1. C18H14O2S2 (P-1), at 2 gigapascals: r²SCAN+D3(BJ) average volume per atom 9.1 Å³ per atom; vs experiment: C18H14O2S2 (P-1) at ambient pressure: volume = 10.94 Å³/atom (293 K, diffraction)
2. AuCu2Ag (I-4m2): WC average volume per atom 14.3 Å³ per atom
3. C3H4I2O2 (P21/c): rVV10 average volume per atom 16.0 Å³ per atom; vs experiment: volume = 16.35 Å³/atom (130 K, diffraction)
4. MgO (P3m1): SevenNet-0 (machine-learned potential) average volume per atom 12.3 Å³ per atom; vs experiment: MgO (Fm-3m): volume = 9.34 Å³/atom (diffraction)
5. CsGeBi (P6_3mc): PET-OMat-S (machine-learned potential) average volume per atom 40.5 Å³ per atom
6. Ti6C5Se (C2/m): GFN1-xTB (tight binding) average volume per atom 11.1 Å³ per atom
7. RbCN (R3m): BEEF-vdW average volume per atom 24.0 Å³ per atom
8. La2Rh4FeAs3 (P-4m2): MACE-MPA-0 (machine-learned potential) average volume per atom 18.4 Å³ per atom
9. Ir5Ni4 (I4/mmm): DFT-PBEsol average volume per atom 12.7 Å³ per atom
10. V5CrRu4 (P4/mmm): rev-vdW-DF2 average volume per atom 13.1 Å³ per atom
11. Pd2AuCuSn4 (P-31m): DFT-r2SCAN average volume per atom 20.4 Å³ per atom
12. SrV10O15 (Cmce), under uniaxial strain of +1% in the [010] direction: DFT-PBEsol average volume per atom 9.7 Å³ per atom; vs experiment: unstrained SrV10O15 (Cmce): volume = 10.29 Å³/atom (diffraction)
13. RbClF6 (R-3m): BEEF-vdW average volume per atom 17.4 Å³ per atom
14. MnAu4Zn3 (I4/mmm): DFT-PBEsol average volume per atom 15.4 Å³ per atom
15. C40 niobium disilicide (P6_222), ε_biax = -1.5% in the (10-10) plane: DFT-r2SCAN average volume per atom 14.2 Å³ per atom; vs experiment: unstrained NbSi2 (P6222): volume = 14.60 Å³/atom (diffraction)
16. C2N4O4S3 (C2/c), ε_biax = -1% in the (001) plane: r²SCAN+D3(BJ) average volume per atom 14.7 Å³ per atom; vs experiment: unstrained C2N4O4S3 (C2/c): volume = 15.61 Å³/atom (293 K, diffraction)